1. PbSn<sub>2</sub>Te<sub>3</sub> (#71): PBEsol V/N 31.9 Å^3/atom
2. orthorhombic CMoN2Nb3 (Immm, No. 71): HSE06 V/N 11.6 Å^3/atom
3. HfCoGe<sub>2</sub>Si<sub>2</sub> (#160): PBEsol+DMFT max. long-lived d moment (PM state) 0.036 μB, max. d-shell μ<sub>inst</sub> 1.284 μB, effective mass enhancement 1.062
4. CdAl<sub>4</sub>P<sub>4</sub>Te (#160), -1% uniaxial strain along [11-20]: SevenNet-0 (machine-learned potential) V/N 22.9 Å^3/atom
5. PbCdSe<sub>2</sub> (#156): rVV10 hole conductivity effective mass (directional harmonic mean) 0.937 mₑ, G<sub>Hill</sub> 8.11 GPa, Young's modulus (Voigt–Reuss–Hill average) 22.58 GPa, C11 49.25 GPa, C12 32.19 GPa
6. In<sub>3</sub>BN<sub>3</sub>P (#156), +2% biaxial strain in the (11-20) plane: r2SCAN+SOC calculated VBM–CBM gap 0.00 eV
7. La<sub>2</sub>Se<sub>3</sub> (#12): r2SCAN E<sub>form</sub> -2.27 eV per atom; vs measured: La2Se3 (cubic, I-43d): formation enthalpy -933 kJ/mol (298 K)
8. Sr2GeSe4 (P21/m): PBEsol V/N 27.5 Å^3/atom; vs measured: Sr2GeSe4 (Ama2): volume 28.70 Å³/atom (diffraction)